First-principles data

crystal & symmetry & case & method & remark & result & expt. \\
\hline
Ca6Al2C & C2/m & on the lattice of Ca6Al2O & r²SCAN-L & - & electronic density of states near the Fermi level (within about 0.2 eV) 1.114 states/eV per atom & - \\
cubic Cu4YMg & #216 & - & HSE06 & - & volume per atom 16 Å3/atom & - \\
tetragonal Hf2Si2SeS & #99 & - & PBEsol & without LO-TO splitting & maximum zone-center phonon frequency (no LO-TO splitting) 350 cm-1 & - \\
hexagonal Ca3NSb & #194 & - & PET-MAD-S 1.6 (machine-learned potential) & - & isotropic shear modulus μ (Hill approximation) 27.01 GPa; Young's modulus E in the Hill approximation 66.92 GPa; c11 97.44 GPa; c12 21.66 GPa; c13 7.69 GPa; c33 115.3 GPa & - \\
cubic NiIrZrMg & #216 & - & PET-OMat-S (machine-learned potential) & - & min. optical phonon freq. at Γ (imag. as negative) 127.1 cm-1 & - \\
GaN & - & - & r2SCAN & - & c44 96.85 GPa; highest Γ-point phonon frequency of the simulation cell 694.4 cm-1; ν_VRH 0.258; v_L (polycrystal) 7.511 km/s; transverse sound velocity v_t of the polycrystalline aggregate 4.287 km/s; Debye characteristic temperature from elastic data 629.6 K & C44 = 105 GPa (wurtzite, single crystal, bulk), Poisson's ratio = 0.183 (298 K), longitudinal speed of sound = 8 km/s (wurtzite), transverse speed of sound = 4.44 km/s (from the single-crystal elastic constants), Debye temperature = 600 K (298 K) \\
monoclinic Sr2Sb2O2S3 & #12 & - & r2SCAN & - & hole conductivity effective mass (directional harmonic mean) 0.563 m_e & - \\
monoclinic ReW2TaP4 & #5 & - & HSE06 & - & electronic density of states near the Fermi level (within about 0.2 eV) 0.321 states/eV per atom & - \\
monoclinic ZnHgCdMg2S5 & #8 & - & AM05+U & - & volume per atom 23 Å3/atom & - \\
monoclinic Li5KF6 & #12 & - & PBEsol & doubtful & hole conductivity effective mass (directional harmonic mean) 2.711 m_e & - \\
tetragonal SiS2 & - & -3% uniaxial strain along [001] & r2SCAN & - & volume per atom 22 Å3/atom & unstrained SiS2 (I-42d): volume = 21.34 Å³/atom (diffraction) \\
tetragonal IrLaYSr2 & #123 & - & r²SCAN-L & - & volume per atom 39 Å3/atom & - \\
Li2HfBr2I4 & C2/m & - & HSE06 & - & formation energy from the elements -1.4 eV per atom & - \\
HgZn4STe4 & I-4 & - & r2SCAN & without LO-TO splitting & maximum zone-center phonon frequency (no LO-TO splitting) 277 cm-1 & - \\
HfNbF6 & Fm-3m & - & PBEsol & doubtful: the cells may be in different spin or electronic states, so their differences needn't come from the stated change; without LO-TO splitting & maximum zone-center phonon frequency (no LO-TO splitting) 538 cm-1 & - \\
tetragonal Zr2HfScN & #123 & - & mBEEF & - & volume per atom 19 Å3/atom & - \\